Computed values

RuIn3 (space group P4_2/mnm, tetragonal) | LAK | lattice constant a: 7.156 Å | lattice constant c: 7.459 Å [experiment: a = 6.995, c = 7.236 Å (powder X-ray diffraction)]
K3NaSn3Se8 (space group P4/nbm) | PBE0 | lattice constant a: 8.308 Å | lattice constant c: 13.807 Å
L12 ZrRh3 | rVV10 | lattice constant a: 3.991 Å [experiment: a = 3.926 Å (Cu3Au type)]
titanium monoboride (space group Pnma, orthorhombic) | MS2 | lattice constant a: 6.099 Å | lattice constant b: 3.038 Å | lattice constant c: 4.542 Å [experiment: a = 6.14, b = 3.06, c = 4.57 Å (polycrystal, Debye-Scherrer X-ray powder diffraction, on the paper's own axes)]
Ba9SrTi10O30 (space group P4, tetragonal) | GGA-PBE | lattice constant a: 8.897 Å | lattice constant c: 8.367 Å
manganese(III) oxide (space group Pbca, orthorhombic) | r2SCAN0 | lattice constant a: 9.366 Å | lattice constant b: 9.422 Å | lattice constant c: 9.328 Å [experiment: a = 9.408, b = 9.449, c = 9.374 Å (2 K, neutron powder diffraction, on the paper's own axes)]
Ba2GaSe4 (space group P21/c) | rev-vdW-DF2 | lattice constant a: 13.241 Å | lattice constant b: 6.444 Å | lattice constant c: 20.600 Å | cell angle β: 104.51 degrees [experiment: a = 13.239, b = 6.431, c = 20.643 Å (single crystal, single-crystal X-ray diffraction, on the paper's own axes)]
A7 antimony | rVV10 | lattice constant a: 4.425 Å | lattice constant c: 11.678 Å [experiment: a = 4.307, c = 11.273 Å (A7, 299 K)]
CaFeSi2O6 hedenbergite | optB88-vdW | lattice constant a: 9.973 Å | lattice constant b: 8.890 Å | lattice constant c: 5.211 Å | cell angle β: 103.56 degrees [experiment: a = 9.843, b = 9.007, c = 5.24 Å (1.4 K, powder neutron diffraction, on the paper's own axes)]
LaIn3 (space group Pm-3m, cubic) | GGA-PBE | lattice constant a: 4.797 Å [experiment: a = 4.732 Å]
Ta (space group Im-3m) | GGA-PBE | lattice constant a: 3.319 Å [experiment: a = 3.3 Å (cubic)]
antifluorite diberyllium boride | PBE+D3 | lattice constant a: 4.506 Å [experiment: a = 4.661 Å (fluorite type)]